DFT results

At the rev-vdW-DF2 level, TiSe3 (titanium triselenide) (space group No. 63) ((010)-plane biaxial strain: -2.4%) shows a calculated band gap of 0.00 eV.
At the PBEsol level, MnPt5Ga4 (space group No. 123) shows an atomic volume of 14.6 Å³ per atom.
According to PBEsol, HfTiPd2Ni2Al2 (space group No. 31) ((001)-plane biaxial strain: +1%) has a density of states within about 0.4 eV of the Fermi energy of 0.682 states/eV per atom, a strain energy Es of 1.110 meV/atom and a half-trace of the in-plane stress tensor (compression negative) of 1.606 GPa.
According to PBEsol+SOC, PdIn (space group Pm-3m) has a density of states within about 0.2 eV of the Fermi energy of 0.347 states/eV per atom and an average Fermi velocity of 9.999 10⁵ m/s.
According to LDA, TaNb4N5 (space group R-3m) has a density of states within about 0.2 eV of the Fermi energy of 0.474 states/eV per atom.
At the PBEsol level, AuCd4 (space group No. 87) shows a minimum optical phonon frequency ω_min at the Γ point (imaginary modes negative) of 63.60 cm⁻¹.
According to CHGNet 0.3.0 (machine-learned potential), CrFe3Te4 (space group No. 215) ((001) plane strained biaxially by -3%, remaining dimensions unchanged) has a strain energy Es of 12.33 meV/atom and a half-trace of the in-plane stress tensor (compression negative) of -2.976 GPa.
According to GW (G0W0@PBEsol), Ba2YNbO6 (BYNO) (space group No. 225) ((001)-plane biaxial strain: +2.4%) has a calculated smallest valence-to-conduction band gap at the same k-point of 4.337 eV. In the lab, unstrained Ba2YNbO6 (Fm-3m) shows a band gap of 3.8 eV (powder, diffuse reflectance).
At the LDA level, a sheet of AgF (+2% biaxial strain in its plane) shows a calculated band gap of 0.00 eV.
According to SevenNet-l3i5 (machine-learned potential), HfV5Cr2 (space group No. 139) has a stiffness matrix element C44 of 30.59 GPa, a VRH Poisson's ratio of 0.405, a polycrystalline longitudinal sound velocity of 5.311 km s⁻¹, a transverse elastic wave velocity in the polycrystal of 2.121 km s⁻¹ and an elastic-constant Debye temperature TD of 297.0 K.
According to PBEsol+SOC, BaLaPt4 (space group F-43m) has a density of states within about 0.2 eV of the Fermi energy of 0.666 states/eV per atom.
According to r2SCAN, WCoSi (space group F-43m) (remark: without LO-TO splitting) has a highest optical phonon frequency at Γ of 334 cm⁻¹.
According to r2SCAN, CsAgS3 (space group No. 15) ((001)-plane biaxial strain: +1%) has a strain energy Es of 0.319 meV/atom and a half-trace of the in-plane stress tensor (compression negative) of 0.223 GPa.
According to PET-OMat-S (machine-learned potential), CaSbNO2 (space group No. 140) (remark: without LO-TO splitting) has a highest optical phonon frequency at Γ of 821 cm⁻¹.
According to PBEsol, TiMo3 (space group Fm-3m) has an atomic volume of 15.2 Å³ per atom.
At the r2SCAN level, Ti5WRu4 (space group No. 123) (in the V5WRu4 lattice) shows a stiffness matrix element C33 of 528.0 GPa, a stiffness matrix element C44 of 114.2 GPa, a VRH Poisson's ratio of 0.315, a polycrystalline longitudinal sound velocity of 6.886 km s⁻¹, a transverse elastic wave velocity in the polycrystal of 3.580 km s⁻¹ and an elastic-constant Debye temperature TD of 500.3 K.
According to HSE06, Mn2Fe4CoNi5 (space group No. 25) (uniaxial strain ∥ [010]: -1%) has a net spin moment of 2.01 Bohr magnetons per atom.
According to PBEsol, silicon-III (uniaxial strain ∥ [110]: -3%) has a strain energy Es of 8.127 meV/atom and a uniaxial stress (tension positive) of -4.545 GPa.
According to PET-MAD-S 1.6 (machine-learned potential), Zr3Mo13 (space group No. 38) has a minimum optical phonon frequency ω_min at the Γ point (imaginary modes negative) of 89.06 cm⁻¹.
According to PBEsol, In3Ga4P6As (space group No. 160) ((0001)-plane biaxial strain: +3%) has an electron effective mass m* of 0.08 m_e.
According to HSE06, Sc2MnAgC (space group No. 123) (remark: not the ground state) has a calculated band gap of 0.00 eV.
According to LDA, a free-standing 2D crystal of ZrSnSSe3 (+2% in-plane uniaxial strain perpendicular to the shortest lattice vector, other dimensions fixed) (remark: doubtful) has a WF of 6.02 eV.
At the MACE-MPA-0 (machine-learned potential) level, ZrBi2Sb (space group No. 36) shows a Hill shear modulus of 27.75 GPa, a polycrystalline Young's modulus (Hill) of 73.61 GPa, a VRH Poisson's ratio of 0.326, a polycrystalline longitudinal sound velocity of 3.327 km s⁻¹, a transverse elastic wave velocity in the polycrystal of 1.689 km s⁻¹ and an elastic-constant Debye temperature TD of 188.0 K.
According to r2SCAN, LuNbO4 (lutetium niobate) (space group No. 13) has an avg. NN distance at the Lu site (8 neighbors) of 2.324 Å.
According to LDA, BaScCoO6 (space group No. 149) has a net spin moment of 0.44 Bohr magnetons per atom.
At the PBEsol level, Ga6AlN2Sb5 (space group No. 8) shows an atomic volume of 22.4 Å³ per atom.
According to B3PW91, Pb3S2Te (space group No. 71) has a calculated band gap of 1.10 eV.
At the r2SCAN level, PdNi2AsTe (space group P21/m) shows a density of states within about 0.2 eV of the Fermi energy of 0.623 states/eV per atom.
At the LDA level, YOI (yttrium oxyiodide) (space group No. 166) shows a directional harmonic mean hole mass ⟨1/mh*⟩⁻¹ of 0.688 m_e.
According to LDA, ordered Ge0.875Si0.125 (space group No. 115) ((001)-plane biaxial strain: -1.6%) (remark: doubtful: the gap is so narrow that the bands may be crossed or inverted) has a calculated smallest valence-to-conduction band gap at the same k-point of 0.304 eV.
According to r2SCAN, MgVF6 (space group R-3) has a net spin moment of 0.12 Bohr magnetons per atom.
According to RPA@r2SCAN, YPd (space group No. 221) has a total-energy difference E − E_Cmcm of 25.76 meV/atom.